We ran DFT (PBEsol) on trigonal TiSiC₂ in P3m1, no. 156 (under uniaxial strain of +0.75% in the [112̄0] direction) and found that its atomic volume is 11.5 A^3/atom.
We ran DFT (LDA) on tetragonal SnSb in I4mm, no. 107 and found that its atomic volume is 28.7 A^3/atom. As measured, SnSb (Fm-3m) has a volume of 28.79 Å³/atom (diffraction).
When cubic Nb₃Sb in Pm3̄n, no. 223 is calculated with revPBE, the atomic volume is 18.7 A^3/atom. Experiment gives it a volume of 18.19 Å³/atom (diffraction).
We ran PET-OMAD-S (machine-learned potential) on AlB2-type TaB₂ (at 9 gigapascals) and found that its atomic volume is 8.7 A^3/atom. As measured, TaB2 (P6/mmm) at ambient pressure has a volume of 8.90 Å³/atom (diffraction).
When trigonal Ga₂AlSb₃ in P3m1, no. 156 is calculated with PET-OMAD-S (machine-learned potential), the atomic volume is 28.7 A^3/atom.
We ran Stillinger-Weber (force field) on tetragonal CdHgSe₂ in P4̄m2, no. 115 and found that its atomic volume is 27.9 A^3/atom.
When TaSiC2 in P-6m2 is calculated with r²SCAN+SOC, the atomic volume is 11.8 A^3/atom.
When rock-salt CdS in Fm-3m is calculated with MACE-MPA-0 (machine-learned potential), the atomic volume is 20.9 A^3/atom. In the lab, CdS (F-43m) shows a volume of 24.81 Å³/atom (diffraction).
We ran DFT (PBE) on δ-TiH2 in Fm-3m and found that its atomic volume is 7.2 A^3/atom. In the lab, it shows a volume of 7.25 Å³/atom (diffraction).
When tetragonal Ge₃Si in P4̄m2, no. 115 is calculated with DFT (PBEsol), the atomic volume is 22.0 A^3/atom.
When cubic Mg₃NF₃ in Pm3̄m, no. 221 ((111) biaxial strain, ε = +1.2%) is calculated with DFT (LDA), the atomic volume is 10.4 A^3/atom. In experiments on unstrained Mg3NF3 (Pm-3m), the volume is 10.71 Å³/atom (diffraction).
We ran DFT (PBE) on LiH in Fm-3m and found that its atomic volume is 8.0 A^3/atom. Experimentally, LiH (Fm-3m) has a volume of 8.16 Å³/atom (diffraction).
We ran PET-MAD-S 1.6 (machine-learned potential) on cubic Au₂S in Pn3̄m, no. 224 and found that its atomic volume is 24.8 A^3/atom. When it is measured, the volume is 21.09 Å³/atom (diffraction).
When hcp Hf in P6₃/mmc, no. 194 (at 1.5 gigapascals) is calculated with DFT (PBEsol), the atomic volume is 21.3 A^3/atom. As measured, Hf (P63/mmc) at ambient pressure has a volume of 22.38 Å³/atom (diffraction).
When zinc-blende BP in F-43m is calculated with PET-MAD-S 1.6 (machine-learned potential), the atomic volume is 11.7 A^3/atom. In experiments on it, the volume is 11.77 Å³/atom (diffraction).
We ran PET-MAD-S 1.6 (machine-learned potential) on SrGaSiH in P3m1 (+2% biaxial strain in the (0001) plane) and found that its atomic volume is 19.1 A^3/atom. In the lab, unstrained SrGaSiH (P3m1) shows a volume of 19.00 Å³/atom (diffraction).